- ordered K0.5Li0.5NbO3 in R3, -3% biaxial strain in (0001), no Poisson relaxation: DFT-PBE (remark: doubtful) hole mass (harmonic mean over directions) 3.008 m_e
- elemental sulfur (S) in Pbam, +1% strain applied along the [001] axis: DFT (LDA) density of states within about 0.2 eV of the Fermi level 0.471 states/eV per atom, mean Fermi velocity 8.007 10⁵ m/s, uniaxial stress, positive in tension 2.240 GPa
- ScGaAlN3 in P3m1: DFT-PBE mean electron mass 0.47 m_e
- ordered Mg2Sn0.5Si0.5O4 in F-43m: PBE+D3 mean electron mass 0.32 m_e
- CsLaTi2Te6 in P-6m2: DFT-PBE density of states within about 0.2 eV of the Fermi level 0.520 states/eV per atom
- SrLaCuO4 in I4mm: DFT-r2SCAN density of states within about 0.2 eV of the Fermi level 0.262 states/eV per atom
- ordered Mg0.5Cd0.5Se0.75Te0.25 in P3m1: DFT (LDA) hole mass (harmonic mean over directions) 0.358 m_e, shear modulus (Hill average) 14.14 GPa, Young's modulus (Hill average) 38.76 GPa, elastic constant C11 70.40 GPa, elastic constant C12 42.78 GPa
- MoRe6Co in P-6m2, under biaxial strain of +2% in the (11-20) plane: WC (remark: doubtful: the average over energy may be far from the value at the Fermi level itself, and can even change the other way) density of states within about 0.2 eV of the Fermi level 0.891 states/eV per atom
- HfTi2NbN4 in P4mm: LAK calculated band gap 0.00 eV
- rhombohedral BiFeO3 in R3c, +1.5% biaxial strain in the (0001) plane: DFT-PBEsol strain normal to the (0001) plane -1.224 %
- HfSiO4 in Cmmm: DFT-PBEsol lowest optical phonon at the zone centre (negative if imaginary) 141.8 cm⁻¹, mean electronic relative permittivity 4.319, long-wavelength refractive index (mean over directions) 2.078; vs experiment: HfSiO4 (phase not stated): electronic permittivity = 3.8
- PbHfO2S in P4/mmm, at 3 GPa: DFT (LDA) calculated smallest direct gap 1.246 eV
- WMoTe4, sheet: DFT-r2SCAN (remark: doubtful: it includes the strain energy of another functional's geometry) energy of formation -0.21 eV/atom
- kesterite copper zinc tin selenide, under biaxial strain of -2.25% in the (001) plane: PBE+D3(BJ) volume 23.3 Å³/atom; vs experiment: unstrained Cu2ZnSnSe4 (I-42m): volume = 22.93 Å³/atom (diffraction)
- ordered CaCd0.5Zn0.5Se2 in P4/mmm: DFT-PBE shear modulus (Hill average) 28.13 GPa, Young's modulus (Hill average) 71.64 GPa, elastic constant C11 101.5 GPa, elastic constant C12 26.87 GPa, elastic constant C13 29.35 GPa, elastic constant C33 99.37 GPa
- CuO in P63mc: DFT-PBEsol density 5.997 g/cm³, mean distance to the nearest neighbour 1.897 Å, lattice constant a 3.083 Å, lattice constant c 5.351 Å, mean distance from the Cu site to its 4 nearest neighbours 1.931 Å; vs experiment: CuO (tenorite, C2/c): density = 6.509 g/cm³ (299 K, X-ray density)
- rutile titanium(IV) oxide, under biaxial strain of +1.5% in the (001) plane: DFT-PBE volume 10.9 Å³/atom; vs experiment: unstrained TiO2 (P42/mnm): volume = 10.41 Å³/atom (diffraction)
- RuCoAl2 in P21: DFT (LDA) lattice constant a 4.652 Å, lattice constant b 4.626 Å, lattice constant c 4.663 Å, density 7.083 g/cm³, mean distance to the nearest neighbour 2.387 Å, β of the conventional cell 90.44 °
- Ba2AlTaO6 in Fm-3m: DFT-r2SCAN energy of formation -3.30 eV/atom
- ZnCd2WN4 in Pc, under biaxial strain of -1.5% in the (001) plane: GLLB-SC hole mass (harmonic mean over directions) 1.468 m_e
- ScRh in Pm-3m, on the lattice of YRh: DFT-r2SCAN mean distance to the nearest neighbour 2.958 Å, mean distance from the Sc site to its 8 nearest neighbours 2.958 Å
- La3Mn4Ni9B2 in P6/mmm: DFT-PBE volume 14.3 Å³/atom
- In2Ga3AlN6 in Cm, under biaxial strain of -1.2% in the (100) plane: DFT-PBE lattice constant a 12.39 Å, lattice constant b 3.269 Å, lattice constant c 7.771 Å, density 5.997 g/cm³, mean distance to the nearest neighbour 1.971 Å, shortest distance from N to its first shell of neighbours 1.911 Å
- rutile niobium(IV) oxide: DFT-PBE lattice constant a 4.961 Å, lattice constant c 2.917 Å, density 5.779 g/cm³, mean distance to the nearest neighbour 2.029 Å; vs experiment: a = 4.846, c = 3.031 Å (rutile, high-temperature form), density = 5.9 g/cm³ (rutile type)